Calculated properties

DFT-PBEsol predicts that MgZnSe2 (R-3m, no. 166) (remark: doubtful: the cell is unstable against strain in DFT) has a C44 of 38.93 GPa, a Poisson's ratio from the Hill-averaged bulk and shear moduli of 0.257, a vL (polycrystal) of 4.814 km s⁻¹, a transverse acoustic velocity vT in polycrystalline form of 2.755 km s⁻¹ and a ΘD (elastic) of 337.5 K.
DFT-PBEsol predicts that SnSi2 (P3m1, no. 156) has a C44 of 38.04 GPa, a Poisson's ratio from the Hill-averaged bulk and shear moduli of 0.251, a Vickers hardness (empirical model) of 6.180 GPa, a vL (polycrystal) of 5.582 km s⁻¹, a transverse acoustic velocity vT in polycrystalline form of 3.220 km s⁻¹ and a ΘD (elastic) of 366.4 K.
SevenNet-0 (machine-learned potential) gives Nb4BCP2 (P-3m1, no. 164) a C44 of 90.77 GPa.
PET-OMat-S (machine-learned potential) gives PrY (R-3m) (remark: not the ground state) a C44 of 17.56 GPa, a Poisson's ratio from the Hill-averaged bulk and shear moduli of 0.275, a vL (polycrystal) of 3.217 km s⁻¹, a transverse acoustic velocity vT in polycrystalline form of 1.792 km s⁻¹ and a ΘD (elastic) of 183.2 K.
PET-MAD-S 1.6+D3(BJ) (machine-learned potential) predicts that 1T-tin(IV) selenide (P-3m1, no. 164) has a C44 of 9.77 GPa and a Poisson's ratio from the Hill-averaged bulk and shear moduli of 0.279.
PET-MAD-S 1.6 (machine-learned potential) gives Ga2AlAs2Sb (P3m1, no. 156) a C44 of 33.42 GPa, a Poisson's ratio from the Hill-averaged bulk and shear moduli of 0.247, a Vickers hardness (empirical model) of 5.555 GPa, a vL (polycrystal) of 4.734 km s⁻¹, a transverse acoustic velocity vT in polycrystalline form of 2.744 km s⁻¹ and a ΘD (elastic) of 310.9 K.
DFT-PBE gives fcc gold a C44 of 26.05 GPa, a Poisson's ratio from the Hill-averaged bulk and shear moduli of 0.438, a vL (polycrystal) of 3.002 km s⁻¹, a transverse acoustic velocity vT in polycrystalline form of 1.000 km s⁻¹ and a ΘD (elastic) of 129.3 K. Experiment gives it a C44 of 41.5 GPa (fcc, single crystal, 298 K, adiabatic), a Poisson's ratio of 0.42 (fcc, as drawn), a longitudinal speed of sound of 3.25 km/s, a transverse speed of sound of 1.225 km/s (cubic, 0 K) and a Debye temperature of 170 K (fcc).
PET-OMAD-S (machine-learned potential) predicts that wurtzite indium(III) arsenide (P6_3mc, no. 186) has a C44 of 21.40 GPa, a Poisson's ratio from the Hill-averaged bulk and shear moduli of 0.299, a Vickers hardness (empirical model) of 3.671 GPa, a vL (polycrystal) of 3.901 km s⁻¹, a transverse acoustic velocity vT in polycrystalline form of 2.089 km s⁻¹ and a ΘD (elastic) of 228.0 K. Experiment gives InAs (F-43m) a Poisson's ratio of 0.28 (polycrystal), a Knoop hardness of 380 kgf/mm² (25 g load, orientation-dependent), a longitudinal speed of sound of 4.28 km/s and a transverse speed of sound of 2.35 km/s. Experiment gives InAs (sphalerite, F-43m) a Debye temperature of 249 K (0 K).
WC gives wurtzite indium(III) antimonide (P6_3mc, no. 186) a C44 of 16.22 GPa, a Poisson's ratio from the Hill-averaged bulk and shear moduli of 0.303, a Vickers hardness (empirical model) of 2.977 GPa, a vL (polycrystal) of 3.524 km s⁻¹, a transverse acoustic velocity vT in polycrystalline form of 1.874 km s⁻¹ and a ΘD (elastic) of 190.6 K. When InSb (F-43m) is measured, the Poisson's ratio is 0.298 (isotropic average of measured elastic constants), the Knoop hardness is 2.2 GPa, the longitudinal speed of sound is 3.8 km/s and the transverse speed of sound is 1.91 km/s (293 K). When InSb (zincblende, F-43m) is measured, the Debye temperature is 203 K (300 K).
AM05 gives alpha-chromium metal a C44 of 115.3 GPa. In the lab, it shows a C44 of 100 GPa (bcc, single crystal, 300 K, adiabatic).
PET-OMAD-S+D3(BJ) (machine-learned potential) gives SnSi7C8 (R3m, no. 160) a C44 of 125.8 GPa, a Poisson's ratio from the Hill-averaged bulk and shear moduli of 0.204, a Vickers hardness (empirical model) of 22.92 GPa, a vL (polycrystal) of 10.16 km s⁻¹, a transverse acoustic velocity vT in polycrystalline form of 6.197 km s⁻¹ and a ΘD (elastic) of 921.7 K.
DFT-PBEsol predicts that fluorite-type PtGa2 (Fm-3m, no. 225) has a C44 of 29.21 GPa.
DFT-PBE gives ScPdSb (F-43m, no. 216) (at the lattice parameters of ScNiSb) a C44 of 69.98 GPa, a Poisson's ratio from the Hill-averaged bulk and shear moduli of 0.344, a vL (polycrystal) of 5.667 km s⁻¹, a transverse acoustic velocity vT in polycrystalline form of 2.765 km s⁻¹ and a ΘD (elastic) of 346.6 K.
PET-OMAD-S (machine-learned potential) gives wurtzite indium(III) nitride a C44 of 42.76 GPa, a Poisson's ratio from the Hill-averaged bulk and shear moduli of 0.333, a Vickers hardness (empirical model) of 7.322 GPa, a vL (polycrystal) of 5.305 km s⁻¹, a transverse acoustic velocity vT in polycrystalline form of 2.654 km s⁻¹ and a ΘD (elastic) of 355.2 K. Measurements on InN (P63mc) find a Vickers hardness of 11.2 GPa and a Debye temperature of 674 K (300 K). Measurements on InN (P63mc) find a C44 of 55 GPa (film, grazing-incidence inelastic x-ray scattering).
DFT-PBEsol predicts that In3P2Sb (I-4m2, no. 119) (at the lattice parameters of In3As2Sb) has a C44 of 32.04 GPa, a Poisson's ratio from the Hill-averaged bulk and shear moduli of 0.237, a vL (polycrystal) of 3.922 km s⁻¹, a transverse acoustic velocity vT in polycrystalline form of 2.304 km s⁻¹ and a ΘD (elastic) of 243.9 K.
DFT-PBE gives L12 Pd3Pt a C44 of 71.43 GPa, a Poisson's ratio from the Hill-averaged bulk and shear moduli of 0.375, a vL (polycrystal) of 4.303 km s⁻¹, a transverse acoustic velocity vT in polycrystalline form of 1.924 km s⁻¹ and a ΘD (elastic) of 260.2 K.
PET-OMat-S (machine-learned potential) gives TaCrAlC (P6_3mc, no. 186) a C44 of 124.5 GPa, a Poisson's ratio from the Hill-averaged bulk and shear moduli of 0.226, a vL (polycrystal) of 5.905 km s⁻¹, a transverse acoustic velocity vT in polycrystalline form of 3.514 km s⁻¹ and a ΘD (elastic) of 492.1 K.
PET-MAD-S 1.6 (machine-learned potential) predicts that W3AlC2 (P6_3/mmc, no. 194) has a C44 of 137.9 GPa, a Poisson's ratio from the Hill-averaged bulk and shear moduli of 0.286, a vL (polycrystal) of 5.488 km s⁻¹, a transverse acoustic velocity vT in polycrystalline form of 3.003 km s⁻¹ and a ΘD (elastic) of 431.2 K.
PET-MAD-S 1.6 (machine-learned potential) gives CdPbSSe (R3m) a C44 of 27.24 GPa, a Poisson's ratio from the Hill-averaged bulk and shear moduli of 0.331, a vL (polycrystal) of 3.571 km s⁻¹, a transverse acoustic velocity vT in polycrystalline form of 1.795 km s⁻¹ and a ΘD (elastic) of 206.0 K.
EAM (force field) gives AgNiAl2 (P-6m2, no. 187) (remark: doubtful: it relaxed to a cell whose proportions differ from the given one's by over 8%) a C44 of 25.18 GPa, a Poisson's ratio from the Hill-averaged bulk and shear moduli of 0.358, a vL (polycrystal) of 4.963 km s⁻¹, a transverse acoustic velocity vT in polycrystalline form of 2.334 km s⁻¹ and a ΘD (elastic) of 314.2 K.
MS2 gives Nb (Im-3m) a C44 of 11.77 GPa. As measured, Nb (Im-3m) has a C44 of 28.7 GPa (bcc, 298 K).
DFT-r2SCAN predicts that ScGa (Pm-3m, no. 221) has a C44 of 73.37 GPa and a Poisson's ratio from the Hill-averaged bulk and shear moduli of 0.315.
PET-OMat-S (machine-learned potential) predicts that YAlN2 (P4/mmm, no. 123) has a C44 of 144.8 GPa.
PET-OMAD-S (machine-learned potential) gives In2GaSbAs2 (P3m1, no. 156) a C44 of 21.87 GPa.